Computed values

| compound | space group | case | functional | calculated smallest direct gap [eV] | lab value |
|---|---|---|---|---|---|
| rhombohedral ZnGeN2 | R3m, #160 | pressurized to 10 GPa | HSEsol | 0.738 | ZnGeN2 (Pna21) at ambient pressure: band gap = 3.42 eV (powder) |
| monoclinic ordered Sn0.5Si0.5O2 | P21, #4 | biaxially strained by +1% in the (010) plane | DFT (PBE) | 2.658 | - |
| CdZn3S3Se | R3m | -1.5% uniaxial strain along [0001], other dimensions held | HSE06@PBE | 2.572 | - |
| ZrTiI8 | C2 | -1.5% biaxial strain in the (100) plane, other dimensions held | HSE06 hybrid DFT | 1.999 | - |
| WS2 | - | isolated sheet, +1% uniaxial strain along the shortest lattice vector | r2SCAN meta-GGA | 1.875 | - |
| orthorhombic Ga2AlPAs2 | Imm2, #44 | biaxially strained by +1% in the (001) plane | GW (G0W0@PBEsol) | 1.780 | - |
| rhombohedral Mg2Hg3S4Se | R3m, #160 | - | optB86b-vdW | 0.332 | - |
| orthorhombic ordered Hf0.25Zr0.75O2 | Amm2, #38 | - | PBE0@PBE | 6.977 | - |
| cubic CaSO4 | F-43m, #216 | pressurized to 3 GPa | PBEsol+D3 | 5.328 | - |
| cubic NaSbF6 | Fm-3m, #225 | - | GW (G0W0@PBE) | 9.960 | - |
| cubic BaBrI | F-43m, #216 | pressurized to 4 GPa | DFT (PBEsol) | 3.873 | BaBrI (Pnma) at ambient pressure: optical gap = 5.3 eV (78 K) |
| cubic Cs2PdF6 | Fm-3m, #225 | +2% uniaxial strain parallel to [111] | HSE06@PBE | 4.588 | - |